When HgCd3Te4 (space group No. 6) is calculated with HSE06@PBE, the calculated smallest direct gap is 0.871 eV. In experiments on Cd0.75Hg0.25Te (alloy, F-43m), the optical gap is 1.03 eV (film, electrodeposited, annealed at 300 C, optical absorption).
When Mo3WN4 (space group No. 187) is calculated with DFT (PBEsol), the density of states within about 0.2 eV of the Fermi level is 0.356 states/eV per atom.
When ZnCdSSe (space group No. 26) (uniaxial [010] strain of +2.4%, laterally clamped) is calculated with PBE0@PBE, the calculated band gap is 2.6 eV. In the lab, Cd0.5Zn0.5S0.5Se0.5 (wurtzite, P63mc) shows a band gap of 2.43 eV (film, 300 K, optical transmission).
When InLi2N (space group No. 63) is calculated with PET-MAD-S 1.6 (machine-learned potential) (remark: doubtful: it relaxed to a cell whose proportions differ from the given one's by over 8%), the shear modulus (Hill average) is 25.29 GPa and the Young's modulus (Hill average) is 67.02 GPa.
We ran DFT-LDA on ZrCoH3 (space group No. 63) (magnetic ordering: ferromagnetic) (remark: doubtful) and found that its magnetic moment is 0.0 μB per atom.
When Ru3Co2Ga5 (space group R-3m) (+1.5% biaxial strain in the (0001) plane) is calculated with DFT (PBE), the energy relative to the unstrained cell is 5.701 meV/atom and the mean in-plane stress, positive in tension is 4.941 GPa.
We ran DFT (PBE) on AlTaZrC (space group No. 164) and found that its volume is 16 Å³ per atom.
We ran DFT (PBEsol) on TaTi (space group No. 65) and found that its lowest optical phonon at the zone centre (negative if imaginary) is 14.85 cm⁻¹.